First-principles data

Formula & Space group & System & Theory & Remark & Result & observed \\
\hline
WMoS$_4$ & - & sheet & PBE & without LO-TO splitting & highest phonon wavenumber at q = 0 (without LO–TO splitting) 447 cm⁻¹ & - \\
hexagonal InP (indium(III) phosphide) & P-6m2 & - & LDA & - & density of states within about 0.2 eV of the Fermi energy 0.474 states/eV per atom; mean carrier speed at the Fermi energy 8.862 10⁵ m/s; Hill-averaged shear modulus G$_H$ 27.42 GPa; Hill-averaged Young's modulus 73.61 GPa; energy difference ΔE with respect to the zincblende phase 359.9 meV per atom & InP (F-43m): shear modulus = 34 GPa; InP (zincblende, F-43m): Young's modulus = 92 GPa (single crystal, 300 K, any direction within (111) plane, derived from measured elastic constants, ultrasound velocity) \\
cubic Au$_6$SbAsO$_8$ & P23 & lattice parameters set to Ag$_6$SbAsO$_8$ values & r2SCAN & - & density of states within about 0.4 eV of the Fermi energy 0.483 states/eV per atom & - \\
BaSr2O3 & P-3m1 & -3% uniaxial strain along [0001], other dimensions held & GW (G₀W₀@PBE) & - & computed smallest direct gap 4.139 eV & - \\
rhombohedral GaInSc$_2$O$_6$ & R3 & -2.25% isotropic strain within the (0001) plane & HSEsol & - & computed band gap 5.60 eV & - \\
CaCu5-type Ni$_5$Y & - & - & AM05 & - & volume per atom 13.0 Å³ per atom & volume = 13.58 Å³/atom (diffraction) \\
monoclinic Ge$_4$SeS$_3$ & Cm & - & r2SCAN+rVV10 & doubtful: it includes the strain energy of another functional's geometry & energy relative to the ordered R3m structure -0.893 meV per atom & - \\
YOBr & - & sheet, on the lattice of SbOBr & HSE06 & - & computed smallest direct gap 6.100 eV & - \\
orthorhombic PbZrO$_3$ (lead zirconium oxide) & Amm2 & -1.6% isotropic strain within the (010) plane & PBEsol & - & hole eff. mass (directional harmonic avg.) 0.536 m_0; E$_{strained}$ − E$_{unstrained}$ 5.577 meV per atom; mean in-plane stress (negative in compression) -3.664 GPa & - \\
Cd5S3SeTe & Imm2 & - & Stillinger-Weber (force field) & - & B$_0$ 55 GPa & - \\
C40 titanium disilicide & - & - & optB86b-vdW & - & density of states within about 0.2 eV of the Fermi energy 0.422 states/eV per atom & - \\
MnP-type iron monophosphide & - & +1% isotropic strain within the (001) plane & PBEsol & not the ground state & maximum distance from Fe to its first-shell neighbors 2.321 angstrom; lattice strain Δd/d$_0$ of the (001) planes -0.698 % & - \\